Computed values

formula & symmetry & case & functional & mean electron mass [electron masses] & experiment \\
\hline
MgSnO2 & P4mm & on the lattice of CdSnO2 & LDA & 0.48 & - \\
B4 MgO & - & at 6 GPa & SCAN & 0.38 & - \\
La$_{3}$GeN$_{3}$O$_{2}$ & Fmm2 & - & PBEsol & 0.81 & - \\
ordered Ba$_{0.5}$Sr$_{0.5}$ZnOS & Amm2 & -2.25% equibiaxial strain in (001) & PBEsol & 0.43 & - \\
TaNb$_{2}$VO$_{10}$ & Pm & - & PBEsol & 1.74 & - \\
defect chalcopyrite CdGa$_{2}$Se$_{4}$ & I$\bar{4}$ & - & PBE & 0.14 & electron mass = 0.14 m_e (single crystal, 13 K, analysis of measured exciton spectra) \\
Sc$_{4}$N$_{3}$F$_{3}$ & C2 & - & PBEsol & 1.83 & - \\
Cd2Zn4S3Te3 & Cm & +3% biaxial strain in the (001) plane, other dimensions held & r2SCAN & 0.13 & - \\
GeO & Cmc2$_{1}$ & - & rev-vdW-DF2 & 0.39 & - \\
Sn$_{3}$SSe$_{5}$ & R3 & +1.5% equibiaxial strain in (0001) & LAK & 0.31 & - \\
MgHg$_{3}$Zn$_{2}$S$_{6}$ & P3m1 & - & PW91 & 0.07 & - \\
GaAl$_{2}$N$_{3}$ & C222 & at 2.5 GPa & LDA & 0.37 & - \\